Computed values

compound  symmetry  case  functional  V/N [A^3/atom]  observed
Cu3AsTe2Se2  C2  +1% uniaxial strain along [001]  r2SCAN  24  -
orthorhombic RuAl7  Cmmm  -  HSE06  15  -
tetragonal Cd3Zr  P4/mmm  -  r2SCAN  21  volume = 20.99 Å³/atom (diffraction)
orthorhombic Cs2TlCl3  Immm  -1.5% biaxial strain parallel to (001)  PET-OMAD-S+D3(BJ) (machine-learned potential)  35  -
rhombohedral SrHgAsI  R-3m  -  rVV10  34  -
monoclinic CdAlSbO  Cm  -  r2SCAN  23  -
CaPbF6  Fm-3m  at 6 GPa  r2SCAN  18  -
rhombohedral AcAlF6  R-3m  P = 8 GPa  optB86b-vdW  12  -
orthorhombic BaSnO3  Cmcm  -  HSE06  15  BaSnO3 (Pm-3m): volume = 13.87 Å³/atom (diffraction)
MgGeP2  I-42d  +2.4% uniaxial strain along [001]  LDA  22  -
cubic CaSiF6  Fm-3m  -  HSE06  15  -
orthorhombic CuScSe2  Pmm2  P = 0.5 GPa  r2SCAN+D3(BJ)  23  -
rhombohedral InAl3N3As  R3m  -  PBEsol  14  -
rhombohedral CdAl4Sb4Te  R3m  -  r2SCAN  30  -
hexagonal YAl2  P6/mmm  -2% biaxial strain parallel to (0001)  PBEsol  20  -
2H-ZnSe  -  -1.5% biaxial strain parallel to (10-10)  r2SCAN  22  unstrained ZnSe (P63mc): volume = 22.39 Å³/atom (diffraction)